HfNb2Al2 (P4/mbm) / rVV10 / DOS within ~0.4 eV of E$_F$: 0.662 states/eV per atom
α-SnO (P4/nmm, No. 129) / r2SCAN+D3(BJ) / DOS within ~0.4 eV of E$_F$: 0.033 states/eV per atom
In$_3$Ga$_5$Te$_4$Se$_4$ (Pm, No. 6), In$_{\mathrm{Ga}}$[0] center (next to 1 Ga and 3 Se), 32-atom supercell, elemental reference states / HSE06+D3(BJ) (remark: doubtful: it includes the strain energy of another functional's geometry) / ΔE$_f$: -0.03 eV
TlF (Pmmn, No. 59) / r2SCAN meta-GGA (remark: doubtful: it relaxed to a cell whose proportions differ from the given one's by over 8%) / V/N: 23.1 A^3/atom; vs measured: TlF (Pma2): volume 21.63 Å³/atom (diffraction)
Rb$_2$CdNiF$_6$ (Fm-3m, No. 225) / mBJ (remark: not the ground state) / effective mass of electrons: 0.62 m_e
Ta2W3Mo2 (R-3m), (0001) surface, 12.9 Å film / r2SCAN meta-GGA / mean NN distance: 2.643 Å / film thickness measured between the outermost atomic centers: 11.42 Å / minimum nearest-neighbour distance: 2.488 Å
Hg6TeSSe4 (Cm) / r2SCAN meta-GGA / θ$_D$ from elastic constants: 141.4 K
MgCr3Fe2O8 (R3m), neutral O vacancy (next to 2 Cr and 2 Fe), 28-atom cell / r2SCAN meta-GGA / DOS within ~0.4 eV of E$_F$: 0.214 states/eV per atom / spin polarization ratio near the Fermi energy: 10.13 % / total magnetic moment per cell: 16.79 μB / largest local spin magnetic moment μ$_{spin}$: 3.726 μB
CrSeI (P2$_1$/m, No. 11) / r2SCAN+rVV10 (remark: doubtful) / effective mass of electrons: 1.46 m_e
In$_2$Ga$_2$P$_3$As (R3m, No. 160), V$_{\mathrm{P}}$[0] center (site 3 of 6), 48-atom supercell, elemental reference states / r2SCAN meta-GGA / ΔE$_f$: 3.08 eV
Hf$_6$ZrCN$_6$ (Cm, No. 8) / HSE06 hybrid DFT / DOS within ~0.4 eV of E$_F$: 0.232 states/eV per atom
NbWSe3Te (P3m1) / rVV10 / DOS within ~0.4 eV of E$_F$: 0.522 states/eV per atom